HSE06 gives InAl7P2As6 (Pm) a computed lowest direct bandgap of 2.136 eV and a direction-averaged hole mass mh (harmonic mean) of 0.270 m₀.

DD-r2SCANH gives monoclinic HgN4H8Cl2 (C2/m, #12) a computed lowest direct bandgap of 6.046 eV and a median optical transition energy E_med of 12.87 eV.

HSE06 predicts that Ga2SeSTe (Cc) (+4.5% shear strain between [010] and [001]) has a computed lowest direct bandgap of 2.729 eV, a direction-averaged hole mass mh (harmonic mean) of 0.513 m₀ and a median optical transition energy E_med of 5.970 eV.

LDA gives CsRbH2 (P4/mmm) (+2.4% biaxial strain in the (110) plane, other dimensions held) a computed lowest direct bandgap of 2.595 eV.

HSE06+D3(BJ) predicts that monoclinic InAsS (C2/m, #12) (on the lattice of InSbS) has a computed lowest direct bandgap of 1.516 eV.

HSE06@PBE gives orthorhombic CdZnSnO4 (Pmma, #51) (-3% uniaxial strain along [001]) a computed lowest direct bandgap of 2.157 eV.

HSE06 predicts that Be3Zn3S4Te2 (P3m1) (+1.5% biaxial strain in the (0001) plane) has a computed lowest direct bandgap of 2.345 eV, an elastic strain energy of 4.188 meV/atom and an average of the two in-plane principal stresses (tension taken as positive) of 2.261 GPa.

B1WC predicts that Zn2Hg2SSe2Te (Amm2) (on the lattice of Zn2Cd2SSe2Te) (remark: doubtful: the gap is so narrow that the bands may be crossed or inverted) has a computed lowest direct bandgap of 0.050 eV.

PBEsol predicts that rhombohedral PbIn2SnO6 (R-3, #148) (at 1.5 GPa) has a computed lowest direct bandgap of 1.725 eV.

HSE06 gives tetragonal ordered Cd0.25Hg0.25Zn0.5S (I-42m, #121) (-2% uniaxial strain along [001]) a computed lowest direct bandgap of 2.078 eV, an elastic strain energy of 1.311 meV/atom and an axial stress under uniaxial loading (tensile positive) of -0.818 GPa.

DD-r2SCANH gives triclinic C8H6I4 (P-1, #2) (at 3 GPa) a computed lowest direct bandgap of 3.817 eV.

HSE06 gives SrAsH (R3m) (+1.5% biaxial strain in the (0001) plane, other dimensions held) a computed lowest direct bandgap of 2.352 eV, a direction-averaged hole mass mh (harmonic mean) of 0.276 m₀, a median optical transition energy E_med of 5.274 eV, an elastic strain energy of 2.567 meV/atom and an average of the two in-plane principal stresses (tension taken as positive) of 1.271 GPa.

HSE06 predicts that orthorhombic ordered Hg0.2Zn0.8S0.6Se0.4 (Imm2, #44) has a computed lowest direct bandgap of 2.032 eV.

HSE06 gives In6WO12 (R-3) (+0.8% biaxial strain in the (10-10) plane) a computed lowest direct bandgap of 3.717 eV, an elastic strain energy of 1.113 meV/atom and an average of the two in-plane principal stresses (tension taken as positive) of 2.047 GPa.

LDA gives rhombohedral LaFCl2 (R3m, #160) (+1% uniaxial strain along [1-100]) a computed lowest direct bandgap of 4.144 eV.

HSE06+D3 predicts that NaHO (P4/nmm) has a computed lowest direct bandgap of 5.211 eV and a median optical transition energy E_med of 13.09 eV.

PBEsol gives hexagonal BaAlBO3F2 (P63/m, #176) a computed lowest direct bandgap of 6.504 eV. In the lab, BaAlBO3F2 (P-62c) shows an optical gap of 7.52 eV (UV absorption edge).

HSE06 gives trigonal SrGaSiH (P3m1, #156) (-1.2% biaxial strain in the (10-10) plane) a computed lowest direct bandgap of 1.690 eV, an elastic strain energy of 2.113 meV/atom and an average of the two in-plane principal stresses (tension taken as positive) of -1.479 GPa.

HSE06 predicts that tetragonal ordered Mg0.5Cd0.5S (P-4m2, #115) has a computed lowest direct bandgap of 3.044 eV, an arithmetic mean of the Voigt and Reuss shear moduli of 19.69 GPa, a VRH-averaged elastic modulus E of 53.25 GPa, an elastic stiffness c11 of 93.07 GPa, an elastic stiffness c12 of 35.49 GPa and an elastic stiffness c13 of 52.83 GPa.

r2SCANh gives cubic NaAg2AlF6 (Fm-3m, #225) a computed lowest direct bandgap of 4.175 eV.

PBEsol gives triclinic CsSe3 (P-1, #2) a computed lowest direct bandgap of 0.834 eV.

PBEsol predicts that hexagonal lithium iodate (+2% uniaxial strain along [0001], other dimensions held) has a computed lowest direct bandgap of 3.567 eV.

r2SCAN+rVV10 predicts that triclinic C8H9NTe (P-1, #2) has a computed lowest direct bandgap of 1.856 eV.

N12-SX predicts that trigonal PbCdSnS3 (P3m1, #156) has a computed lowest direct bandgap of 1.007 eV.

HSE06 predicts that CsPbI3 (Cmcm) has a computed lowest direct bandgap of 3.180 eV.

HSE06 gives trigonal Sn2As2Te5 (P-3m1, #164) (-1.5% biaxial strain in the (0001) plane, other dimensions held) (remark: doubtful) a computed lowest direct bandgap of 0.366 eV.

r2SCAN predicts that triclinic C4H24F12N12Zr2 (P-1, #2) (remark: doubtful: the cell may not be fully relaxed) has a computed lowest direct bandgap of 5.541 eV.

SOGGA predicts that tetragonal ordered BaSn0.5Ge0.5O3 (P4/mmm, #123) (remark: doubtful: the gap is so narrow that the bands may be crossed or inverted) has a computed lowest direct bandgap of 0.489 eV.

HSE06 gives tetragonal HfSn3O8 (P422, #89) a computed lowest direct bandgap of 3.252 eV and a median optical transition energy E_med of 10.65 eV.

CAM-B3LYP gives monoclinic C10H12N2 (P21/c, #14) (at 1.5 GPa) a computed lowest direct bandgap of 7.859 eV.

HSE06 predicts that orthorhombic ordered SrSe0.25Te0.75 (Cmmm, #65) (-1.2% uniaxial strain along [100]) has a computed lowest direct bandgap of 2.506 eV, a direction-averaged hole mass mh (harmonic mean) of 0.377 m₀, an elastic strain energy of 0.676 meV/atom and an axial stress under uniaxial loading (tensile positive) of -0.624 GPa.

PBEsol+D3(BJ) gives rhombohedral COTe (R3m, #160) a computed lowest direct bandgap of 3.429 eV.